{"formula": "copper yttrium chloride CuYCl4", "sg": "I-4", "xc": "vdW-DF3-opt2", "E_f [eV per atom]": -1.70}
{"formula": "ZnYAsO", "sg": "P4/nmm", "xc": "HSE06", "theoretical E_g (direct) [eV]": 1.848, "experiment": "band gap = 1.9 eV (optical)"}
{"formula": "intermetallic AuPt2", "sg": "P-3m1", "xc": "PET-OMAD-S (machine-learned potential)", "average volume per atom [Å³ per atom]": 15.6}
{"formula": "HfTiN2", "sg": "R-3m", "xc": "SCAN+rVV10", "density of states within about 0.4 eV of the Fermi energy [states/eV per atom]": 0.374}
{"formula": "Co2AlGe2", "sg": "P-3m1", "case": "+1% biaxial strain in the (0001) plane", "xc": "r2SCAN", "ε_⊥ (normal to the (0001) plane) [%]": -0.543}
{"formula": "MnPd2Pb", "sg": "Fm-3m", "xc": "optPBE-vdW", "E_f [eV per atom]": -0.12}
{"formula": "zirconium nickel oxide Zr3NiO", "sg": "Cmcm", "case": "biaxially strained by +0.75% in the (010) plane", "xc": "r2SCAN+rVV10", "average volume per atom [Å³ per atom]": 16.0}
{"formula": "intermetallic HfNiCu", "sg": "I4mm", "xc": "MACE-MPA-0 (machine-learned potential)", "elastic modulus C44 [GPa]": 67.60, "Poisson's ratio ν_H in the Hill approximation": 0.293, "v_L (polycrystal) [km/s]": 4.598, "transverse elastic wave velocity in the polycrystal [km/s]": 2.489, "elastic Debye temperature θ_D [K]": 336.1}